First-principles data

Compound, Symmetry, Theory, Result, expt.
rhombohedral AgCrTe2 (silver chromium telluride), R3m, r2SCAN+rVV10, heat of formation -0.28 eV atom⁻¹, -
monoclinic BiSeI (bismuth selenoiodide), C2/m, r2SCAN+rVV10, net spin moment 0.00 μB/atom, -
tetragonal MgRu2P2 (magnesium ruthenium phosphide), I4/mmm, r2SCAN meta-GGA, density ρ 6.48 g/cm^3; cohesive energy 4.94 eV atom⁻¹; DOS at the Fermi level 0.385 per eV per atom, -
cubic Sc4MgRh6Ge6 (scandium magnesium rhodium germanide), Im-3m, "PET-OMAD, quasi-harmonic to first order, on a structure that the potential relaxed and DFT didn't", linear thermal expansion coefficient α_c at 300 K calculated with a machine learning interatomic potential 10.8 ×10⁻⁶ K⁻¹, -
rhombohedral KBiO2 (potassium bismuth oxide), R-3m, r2SCAN+rVV10, atomic volume 17.2 A^3/atom, KBiO2 (C2/c): volume 18.92 Å³/atom (diffraction)
orthorhombic MgHCl, Pnma, r2SCAN meta-GGA, density ρ 1.98 g/cm^3; decomposition energy (negative if stable) 49 meV/atom; cohesive energy 2.95 eV atom⁻¹, -
cubic Ra2ZnF6 (radium zinc fluoride), Fm-3m, HSE06 hybrid DFT, heat of formation -3.39 eV atom⁻¹, -
trigonal CaIn3P3 (calcium indium phosphide), P3m1, r2SCAN meta-GGA, net spin moment 0.00 μB/atom, -